Bi2 Ni1 Pd8 Pt1 (#12), at 6 GPa | PET-MAD-S 1.6 (machine-learned potential) | lowest optical phonon at the zone centre (negative if imaginary) 70.82 cm⁻¹
ordered ZrSSe0.5Te0.5 (#156), on the lattice of Pt2S2SeTe | rVV10 | density of states within about 0.2 eV of the Fermi level 0.227 states/eV per atom
Cu1 Ir2 Mg6 (#164) | LDA | density of states within about 0.2 eV of the Fermi level 0.409 states/eV per atom
Cu4 In1 Y1 (#216) | r²SCAN (remark: without LO-TO splitting) | highest zone-center phonon 261 cm-1
Gd2S3-type scandium oxide | r²SCAN | lattice constant a 5.613 Å | lattice constant b 3.049 Å | lattice constant c 12.07 Å | density 4.436 g/cm³ | mean distance to the nearest neighbour 2.093 Å | mean distance from Sc to its 7 nearest neighbours 2.202 Å [lab value: Sc2O3 (cubic, Ia-3): density = 3.86 g/cm³ (293 K)]
ZnSeO4 (I41/a) | r²SCAN+rVV10 | density 5.058 g/cm³ | mean distance to the nearest neighbour 1.711 Å | lattice constant a 4.469 Å | mean distance from the Se site to its 4 nearest neighbours 1.654 Å
Cu1 In1 Zr1 (#186), on the lattice of ZrAuIn | HSE | density of states within about 0.2 eV of the Fermi level 0.220 states/eV per atom
As5 B2 In3 (#119) | optB88-vdW (remark: doubtful: it includes the strain energy of another functional's geometry) | formation energy 0.2 eV/atom
AgGeSeS2 (C2/m) | r²SCAN+D3(BJ) | density of states within about 0.4 eV of the Fermi level 0.416 states/eV per atom
At1 Se1 (#2) | r²SCAN+rVV10 | computed band gap 1.0 eV
ordered Cs0.5K0.25Rb0.25AuSe (#44), +2% uniaxial strain along [100] | r²SCAN | longest distance from Se to its first shell of neighbours 2.440 Å | mean transverse strain -0.092 %
ordered Rb0.25K0.75IBr0.5Cl0.5 (#1) | HSE | volume 42 Å³/atom
B4 Ta1 W3 (#25) | optB88-vdW (remark: doubtful: it includes the strain energy of another functional's geometry) | formation energy -0.4 eV/atom
Be1 Pb2 S1 Se2 (#164) | HSE | density of states within about 0.2 eV of the Fermi level 0.027 states/eV per atom
1T-niobium ditelluride (#164), +0.75% uniaxial strain along [11-20] | r²SCAN+D3(BJ) | lattice constant a 3.691 Å | lattice constant c 6.836 Å | density 7.136 g/cm³ | mean distance to the nearest neighbour 2.795 Å | shortest distance from Nb to its first shell of neighbours 2.795 Å | longest distance from Nb to its first shell of neighbours 2.800 Å [lab value: NbTe2 (P-3m1): a = 3.66 Å (nanostructure); unstrained NbTe2 (hexagonal): density = 7.6 g/cm³ (298 K)]
NaTlSe2 (R-3m) | PET-OMat-S (machine-learned potential) | bulk modulus 32 GPa
N1 P1 S2 Y4 (#10) | HSE | density of states within about 0.2 eV of the Fermi level 0.252 states/eV per atom
Hf3Pt2SSe9 (P3m1), +0.5% uniaxial strain along [1-100] | RS-DDH+SOC | computed smallest direct gap 1.374 eV
Nb2 Rh1 V1 (#40) | SevenNet-0 (machine-learned potential) | formation energy -0.2 eV/atom
Co4 Ge3 Ti1 (#139) | r²SCAN | magnetic moment 0.5 μB/atom
Nb2C (P-3m1), +1.6% biaxial strain in the (10-10) plane | AM05 | computed band gap 0.0 eV [lab value: unstrained NbC0.5 (alloy, orthorhombic): band gap = 0 eV (a metal, no gap)]
MgLaAu2Zn2 (P-3m1) | HSE | formation energy -0.6 eV/atom
2H-tungsten diselenide (#194) | rVV10 | volume 22 Å³/atom [lab value: volume = 20.15 Å³/atom (diffraction)]
ordered Sn0.8Ge0.2Se0.2Te0.8 (#160) | SevenNet-0 (machine-learned potential) | formation energy -0.3 eV/atom
W4Pd (Fmmm) | r²SCAN | density of states within about 0.2 eV of the Fermi level 0.538 states/eV per atom
MoTi4C5 (I4/m) | GGA-PBEsol | volume 10 Å³/atom
CaSeO4 (Pmn21) | r²SCAN+rVV10 (remark: doubtful: it includes the strain energy of another functional's geometry) | formation energy -1.9 eV/atom [lab value: CaSeO4 (phase not stated): formation enthalpy = -265.25 kcal/mol (298 K)]
NaTaO3 (R-3) | r²SCAN | volume 13 Å³/atom [lab value: NaTaO3 (Pnma): volume = 11.74 Å³/atom (diffraction)]
C1 Sn7 (#25), +0.75% uniaxial strain along [001] | r²SCAN | lowest optical phonon at the zone centre (negative if imaginary) 37.57 cm⁻¹
S5 Se1 Sn3 (#146) | r²SCAN+D3(BJ) | computed smallest direct gap 1.704 eV
Hf2SnN (R3m) | GGA-PBEsol | formation energy -1.1 eV/atom
ordered MgS0.5Se0.25Te0.25 (#8) | r²SCAN | formation energy -1.4 eV/atom